First-principles data

HSE06 predicts that CuTiF6 in P-1 has a calculated minimum direct band gap of 4.52 eV.
HSEsol gives Ca2SnSe4 in Cmmm a calculated minimum direct band gap of 1.18 eV, a theoretical density of 4.37 g cm⁻³ and an energy relative to the most stable decomposition products of 42 meV/atom.
r2SCAN predicts that delafossite CuScO2 in R-3m has a calculated minimum direct band gap of 2.47 eV. Experimentally, it has an optical gap of 3.88 eV (3-layer polytype, powder, UV-vis absorption spectra).
HSE06 predicts that BaCuTeF in P4/nmm has a calculated minimum direct band gap of 1.90 eV. As measured, it has a band gap of 2.3 eV (P4/nmm, 298 K, bulk).
HSE06 gives La2ZnO4 in P4_2/ncm a calculated minimum direct band gap of 3.09 eV and a calculated E_g^SOC of 3.10 eV.
HSE06 predicts that stannite Cu2ZnGeS4 in I-42m has a calculated minimum direct band gap of 1.64 eV. In experiments on Cu2ZnGeS4 (I-42m), the band gap is 2.25 eV (stannite, 300 K, direct).
HSE06 predicts that ordered Mg0.5Cd0.5SnP2 in I-4 has a calculated minimum direct band gap of 1.67 eV and a calculated E_g^SOC of 1.65 eV.
HSE06+D3 gives AgCdGaTe3 in Cm a calculated minimum direct band gap of 0.84 eV, a calculated E_g^SOC of 0.69 eV, a theoretical density of 6.07 g cm⁻³ and an energy relative to the most stable decomposition products of 24 meV/atom.
r2SCAN+rVV10 predicts that ordered Mg0.25Cd0.75Se in P-43m has a calculated minimum direct band gap of 1.55 eV.
HSE06 predicts that SrY2Se4 in Pnma has a calculated minimum direct band gap of 2.26 eV.
HSE06 predicts that Cd3Te2S in Cc has a calculated minimum direct band gap of 1.54 eV and a calculated E_g^SOC of 1.34 eV.
HSE06 predicts that ordered Cd0.5Zn0.5Te in I-42d has a calculated minimum direct band gap of 1.78 eV, a calculated E_g^SOC of 1.48 eV, a theoretical density of 5.62 g cm⁻³ and an energy relative to the most stable decomposition products of 5 meV/atom.
r2SCAN predicts that n = 3 Ruddlesden-Popper Ca4Ti3O10 has a calculated minimum direct band gap of 2.91 eV.
HSE06 gives wurtzite-derived Zn3WN4 a calculated minimum direct band gap of 4.08 eV and a calculated E_g^SOC of 3.88 eV. Experimentally, Zn3WN4 (Pmn21) has a band gap of 4.0 eV (powder, diffuse reflectance).
HSE06 predicts that CuMg2AlSe4 in Pmn2_1 has a calculated minimum direct band gap of 2.83 eV.
r2SCAN predicts that SrLa2Co3O9 in P-1 has a calculated minimum direct band gap of 0.27 eV.